First-principles data

Sr2Zn3Ge (space group Cm) / r2SCAN / root-mean-square Fermi velocity: 4.78 10⁵ m/s / plasma frequency along a: 2.72 eV / plasma frequency along b: 3.93 eV / plasma frequency along c: 2.97 eV
Hg2ZnSe3 (space group Imm2, #44) / r2SCAN / formation energy: -0.44 eV/atom
BaAu2Bi2 (space group P21/m, #11) / r2SCAN / shear modulus: 18 GPa / Young's modulus: 48 GPa
Mg3(BO3)2 (space group Pnnm) / r2SCAN / magnetic moment: 0.00 μB/atom
CsCuHfSe3 (space group Cmcm, #63) / r2SCAN / density: 6.35 g/cm³ / energy above competing phases: -19 meV/atom / cohesive energy: 4.42 eV/atom
zinc-blende BeTe / r2SCAN, for one domain at 0 K / size of the longitudinal piezoelectric coefficient d along c: 0.0 pC/N
Ta2Ru5SiB2 (space group P4/mbm) / r2SCAN / bulk modulus: 308 GPa
CaY2O2 (space group I4/mmm) / PBEsol / shear modulus: 23 GPa / Young's modulus: 59 GPa
Pt3ZnB (space group R-3m, #166) / r2SCAN / density: 15.42 g/cm³ / energy above competing phases: -2 meV/atom / cohesive energy: 5.37 eV/atom / states at Fermi level: 0.17 per eV per atom
K2Mg2Si2O7 (space group P-31m, #162) / r2SCAN / lattice thermal conductivity along a at 300 K by the Boltzmann equation in r2SCAN: 6.01 W/(m K) / lattice thermal conductivity along b at 300 K by the Boltzmann equation in r2SCAN: 6.01 W/(m K) / lattice thermal conductivity along c at 300 K by the Boltzmann equation in r2SCAN: 8.91 W/(m K) / free path beyond which half of the heat is carried at 300 K by the Boltzmann equation in r2SCAN: 20.8 nm / mean lattice thermal conductivity with one isotope of each element at 300 K by the Boltzmann equation in r2SCAN: 7.07 W/(m K) / share of the heat-carrying phonons' scattering that is by four-phonon collisions at 300 K by the Boltzmann equation in r2SCAN: 8.1 %
Zn4B6O13 (space group I-43m, #217) / r2SCAN / magnetic moment: 0.00 μB/atom
YPtSi (space group Pnma, #62) / Meep, on r2SCAN / wire-grid extinction ratio at 248 nm: 33.7 dB / wire-grid transmittance at 248 nm: 44 %
YTiSbO6 (space group P312, #149) / r2SCAN / formation energy: -2.84 eV/atom
W3B2 (space group P4/mbm, #127) / r2SCAN, from the optical spectrum / plasma energy of the free electrons: 6.06 eV
MgZnSn2As4 (space group I-4, #82) / TASK / theoretical excess of the least direct gap over the band gap in TASK: 0.00 eV
BaNd2ZnS5 (space group I4/mcm), (102) surface / r2SCAN / surface energy: 0.62 J/m2
Zr2V2C3 (space group C2/m, #12) / r2SCAN / density: 6.12 g/cm³ / energy above competing phases: 4 meV/atom / cohesive energy: 7.04 eV/atom / states at Fermi level: 0.40 per eV per atom
SrTi2Nb2O6 (space group P4/mmm, #123) / r2SCANh / formation energy: -2.88 eV/atom
MgSnP2 (space group I-42d) / r2SCAN / Debye mean of the sound speeds: 3.25 km/s / highest sound speed in any direction: 5.85 km/s / lowest sound speed in any direction: 2.29 km/s / acoustic impedance of a polycrystal: 18.6 MRayl / least lattice thermal conductivity at 300 K by Cahill's model: 0.68 W/(m K)
Hf3C2N (space group Immm, #71) / r2SCAN, from the optical spectrum / plasma energy of the free electrons: 5.85 eV
Nd3Rh3Si (space group C2/m, #12) / isotropic Eliashberg theory in r2SCAN / superconducting temperature by isotropic Eliashberg theory in r2SCAN: 0.3 K
CuHg2AlTe4 (space group I-4, #82), temperature: 300, mass of: Hg, mass: 132.0 / Boltzmann equation in r2SCAN+rVV10, with Hg's mass set to 132 / mean lattice thermal conductivity at 300 K by the Boltzmann equation in r2SCAN, with one element's mass changed: 1.43 W/(m K) / lattice thermal conductivity in its best direction at 300 K by the Boltzmann equation in r2SCAN, with one element's mass changed: 1.47 W/(m K) / lattice thermal conductivity in its worst direction at 300 K by the Boltzmann equation in r2SCAN, with one element's mass changed: 1.41 W/(m K) / ratio of the best direction's lattice thermal conductivity to the worst's at 300 K by the Boltzmann equation in r2SCAN, with one element's mass changed: 1.04 / mean lattice thermal conductivity with one isotope of each element at 300 K by the Boltzmann equation in r2SCAN, with one element's mass changed: 1.43 W/(m K) / mean width of the phonons, as a share of their frequency, at 300 K by the Boltzmann equation in r2SCAN, with one element's mass changed: 3.93 %
NaAlTe2 (space group I4/mcm, #140) / Boltzmann equation in r2SCAN+rVV10 / share of the lattice thermal conductivity that is tunnelling between modes at 300 K by the Boltzmann equation in r2SCAN: 13.94 % / ratio of the best direction's lattice thermal conductivity to the worst's at 300 K by the Boltzmann equation in r2SCAN: 3.70 / lattice thermal conductivity in its worst direction at 300 K by the Boltzmann equation in r2SCAN: 0.53 W/(m K) / mean width of the phonons, as a share of their frequency, at 300 K by the Boltzmann equation in r2SCAN: 6.82 % / mean lattice thermal conductivity at 300 K by the Boltzmann equation in r2SCAN: 1.01 W/(m K) / mean lattice thermal conductivity in r2SCAN with dispersion forces at 300 K in grains of 20 nm: 0.743 W/(m K)
TiWO4 (space group I41/amd, #141) / r2SCAN+U / largest atomic moment: 1.07 μB / magnetisation: 0.40 T / lead of parallel spins over the best other order: 1 meV per magnetic atom
Ga7Te10 (space group R32, #155) / r2SCAN+rVV10 / density: 5.48 g/cm³ / energy above competing phases: -2 meV/atom / cohesive energy: 3.11 eV/atom
InGaAlSb3 (space group Imm2) / r2SCAN+rVV10 / formation energy: -0.20 eV/atom
V3Re (space group Fm-3m, #225) / Meep, on r2SCAN / wire-grid extinction ratio at 248 nm: 32.0 dB / wire-grid transmittance at 248 nm: 59 %
Na2Sb4O11 (space group R-3c), (11-20) surface / r2SCAN / surface energy: 1.28 J/m2
wurtzite GaAs (space group P63mc, #186) / Boltzmann equation in the hybrid HSE06 / share of the lattice thermal conductivity that is tunnelling between modes at 300 K by the Boltzmann equation in HSE06: 0.09 % / ratio of the best direction's lattice thermal conductivity to the worst's at 300 K by the Boltzmann equation in HSE06: 1.02 / lattice thermal conductivity in HSE06 at 300 K in the worst direction: 37.6 W/(m K) / mean width of the phonons, as a share of their frequency, at 300 K by the Boltzmann equation in HSE06: 0.49 % / mean lattice thermal conductivity at 300 K by the Boltzmann equation in HSE06: 38.23 W/(m K) [expt.: GaAs (F-43m): thermal conductivity = 0.46 W/(cm K) (300 K)]
ScZr4N4 (space group I4/m, #87) / r2SCAN / resistivity at 300 K of a square wire 8 nm wide in r2SCAN, with any correction for spin-orbit coupling: 38.2 μΩ cm / Drude lifetime of the electrons at 300 K in r2SCAN, with any correction for spin-orbit coupling: 8.1 fs / phonon-limited resistivity at 77 K by Ziman's formula in r2SCAN, with any correction for spin-orbit coupling: 2.53 μΩ cm / plasma energy in r2SCAN: 4.17 eV / rise of the phonon-limited resistivity with temperature at 300 K in r2SCAN, with any correction for spin-orbit coupling: 0.450 % per K / ratio of the highest to the lowest resistivity by direction in r2SCAN, with any correction for spin-orbit coupling: 1.58
chalcopyrite CuAlTe2, temperature: 600, bands: hse06, carriers: holes, doping: 19 / perturbation theory (r2SCAN) / electronic permittivity, as AMSET was given it: 8.6
smithsonite (ZnCO3) (space group R-3c, #167) / r2SCAN / volume: 9.3 Å³/atom [expt.: volume = 9.39 Å³/atom (diffraction)]